First-principles data

According to PET-OMat-S (machine-learned potential), La2RuAlO6 in P4/mmm (pressurized to 2.5 GPa) has a cell volume per atom of 12 Å³/atom. At the GFN1-xTB (tight binding) level, Bi2Te3 in R-3m ((0001)-plane biaxial strain: +2%, cell clamped out of plane) shows an E_strain of 8.903 meV per atom and a direction-averaged in-plane stress σip (positive for tension) of 2.177 GPa. According to GW (G0W0 from PBE), GeSi2 in Imm2 (pressurized to 1 GPa) has a computed minimum direct band gap of 1.543 eV. According to PET-OMAD-S (machine-learned potential), Zr2Mo3C3Sn2 in P3m1 (at 12 GPa) has a cell volume per atom of 16 Å³/atom. At the MACE-MPA-0 (machine-learned potential) level, AgPt2YO4 in I4/mmm shows a K0 of 171 GPa. At the MACE-MPA-0 (machine-learned potential) level, LaYLuScO6 in R3 shows a cell volume per atom of 16 Å³/atom. At the HSE06@PBE level, Ge3SiO8 in Cmmm ((001)-plane biaxial strain: +3%, cell clamped out of plane) shows a computed minimum direct band gap of 3.530 eV. According to MACE-MPA-0 (machine-learned potential), alpha-CsReO4 in I41/amd has a cell volume per atom of 24 Å³/atom. According to PW91, matlockite-type LaOI has a cell volume per atom of 30 Å³/atom. As measured, LaOI (P4/nmm) has a volume of 26.12 Å³/atom (diffraction). At the SevenNet-0 (machine-learned potential) level, Pb2TiSnO6 in Pmm2 (biaxial ε∥ = +2.4%, (001) plane) shows an E_strain of 9.325 meV per atom and a direction-averaged in-plane stress σip (positive for tension) of 4.686 GPa. According to LDA, TaW2MoS8 in Pmm2 (remark: doubtful: it includes the strain energy of another functional's geometry) has a formation energy of -1.1 eV/atom. At the GGA-PBEsol level, SrGeCrNbO6 in F-43m (in the SrSnCrNbO6 lattice) shows a maximum local spin moment of 2.527 Bohr magnetons. According to r²SCAN, ScN in F-43m (on the lattice of InN) has a Hill shear modulus of 50.65 GPa, an aggregate Young's modulus Y (VRH) of 132.5 GPa, a stiffness matrix element C11 of 155.0 GPa, a stiffness matrix element C12 of 94.76 GPa and a stiffness matrix element C44 of 71.76 GPa. At the GGA-PBE level, CdB2HfO6 in R-3 shows an average electron effective mass of 0.57 mₑ. At the GGA-PBEsol level, Fe2PtNi in Cmmm (biaxial ε∥ = -2%, (010) plane) shows a unit cell dimension a of 5.034 Å, a unit-cell parameter b of 7.475 Å, a lattice parameter c of 2.560 Å, a mass per unit volume of 12.60 g/cm^3, a mean distance to the closest neighbouring atom of 2.517 Å and a shortest Fe nearest-neighbour distance of 2.517 Å. According to GGA-PBEsol, SnSiO4 in P2 (remark: doubtful) has a hole effective mass (harmonic mean over directions) of 5.665 mₑ. According to GGA-PBE, Sn3Ge3As8 in R3 (under uniaxial strain of -1% in the [0001] direction) has a strain averaged over the two transverse directions of 0.270 %. At the GGA-PBE level, VNbCB in R3m shows a density of states N(E) averaged over approximately EF ± 0.2 eV of 0.490 states/eV per atom and an average electron speed at the Fermi level of 3.612 10⁵ m/s. At the GGA-PBEsol level, SnCuSi2O6 in C2/c shows a formation energy of -2.0 eV/atom. At the PBE0@PBE level, GeSi3O8 in Pmmm (under uniaxial strain of -0.5% in the [001] direction) shows a computed minimum direct band gap of 6.792 eV. At the MS2 level, MnVAs2Br2 in Pm shows a magnetic moment per atom of 0.7 Bohr magnetons per atom. According to GGA-PBEsol, γ-TiH in P42/mmc (biaxial ε∥ = +3%, (001) plane) has a cell volume per atom of 10 Å³/atom. At the rev-vdW-DF2 level, TiNbCN in P4/mmm shows a lowest Γ-point phonon frequency excluding acoustic modes (imaginary reported as negative) of 236.2 cm⁻¹. According to PET-OMat-S (machine-learned potential), Ti3MoAl8 in Imm2 (-2% uniaxial strain along [100]) has a cell volume per atom of 16 Å³/atom. At the SevenNet-0 (machine-learned potential) level, Sn2GeSiO8 in P2 shows a Hill shear modulus of 97.36 GPa, an aggregate Young's modulus Y (VRH) of 252.2 GPa, a Poisson's ratio (Hill) of 0.295, a polycrystalline P-wave velocity of 7.353 km/s, a polycrystalline transverse sound velocity of 3.963 km/s and a θD^el of 603.3 K. According to GGA-PBE, Ge3SSe2 in I4/mmm has a Hill shear modulus of 37.62 GPa, an aggregate Young's modulus Y (VRH) of 93.13 GPa, a stiffness matrix element C11 of 117.3 GPa, a stiffness matrix element C12 of 52.36 GPa, a stiffness matrix element C13 of 9.07 GPa and a stiffness matrix element C33 of 157.6 GPa. At the r²SCAN level, HfWMo2N4 in P2/m (biaxial ε∥ = +1.5%, (100) plane) shows a cell volume per atom of 11 Å³/atom. At the r²SCAN+rVV10 level, Ti2Pt3S2Se8 in P-3m1 (in the Zr2Pt3S2Se8 lattice) (remark: doubtful) shows a density of states N(E) averaged over approximately EF ± 0.4 eV of 0.282 states/eV per atom. According to GGA-PBE, LaScAl2O6 in P4/mmm has a cell volume per atom of 10 Å³/atom. At the EAM (force field) level, Cu2CoAl in P-3m1 (under uniaxial strain of +0.75% in the [0001] direction) shows a cell volume per atom of 13 Å³/atom. According to r²SCAN, MoS2 in Pa-3 (at 1.5 GPa) has a computed bandgap energy of 0.0 eV. According to GGA-PBEsol, ZrSi2N4 in R3m (remark: without LO-TO splitting) has a highest optical phonon frequency at Γ of 917 cm⁻¹.